First-principles data

Crystal; Symmetry; System; Theory; Result; observed
F3O3Rb3W; R3; +1.5% shear strain between [1-100] and [11-20]; r2SCAN; "average nearest-neighbour interatomic distance 2.176 Å; minimum first-shell coordination distance d_min of F 2.086 Å; maximum distance from F to its first-shell neighbors 2.092 Å"; -
MgHfRuPt; F-43m; -; AM05; calculated bandgap energy 0.00 eV; -
zinc-blende MgSe; -; +1% biaxial strain in the (110) plane; r2SCAN; "E(ε) − E(0) 1.361 meV/atom; mean in-plane stress σ_∥ (positive = tensile) 0.853 GPa"; -
CaGe2PdRu; I-4m2; -; r2SCAN; V/N 18.2 Å³ per atom; -
Ga4Al2N4SbP; Cm; -; r2SCAN; E_form -0.41 eV per atom; -
GaAlTe3; Cmc21; -; PBE0; calculated bandgap energy 2.05 eV; -
AsGa2In2P3; R3m; -; r2SCAN0; calculated minimum direct band gap 1.630 eV; -
InY2Zn; P4/mmm; -2.4% uniaxial strain along [001]; HSE06; calculated bandgap energy 0.00 eV; -
BaB2HfO6; R-3c; -; r2SCAN+D3(BJ); electron band mass 1.19 m₀; -
SrGe; P21/m; -; LDA; V/N 27.1 Å³ per atom; SrGe (Cmcm): volume = 28.46 Å³/atom (diffraction)
LiNa7O4; P-43m; -; PBEsol; electron band mass 0.34 m₀; -
CsP2RbZn2; P-3m1; -; r2SCAN; calculated bandgap energy 0.84 eV; -
hexagonal diamond Si; -; +0.75% biaxial strain in the (0001) plane; PBEsol; V/N 20.3 Å³ per atom; unstrained Si (Fd-3m): volume = 20.02 Å³/atom (298 K, diffraction)
PPd5Zn; P4/mmm; -; HSE06; calculated bandgap energy 0.00 eV; -
OSn; Pca21; -; sX-LDA; calculated bandgap energy 1.91 eV; OSn (P4/nmm): band gap = 0.7 eV
O4TeZn; P2/c; +3.6% biaxial strain in the (010) plane; HSE06; lowest optical-branch frequency at the BZ center (negative for an imaginary mode) 97.49 cm^-1; -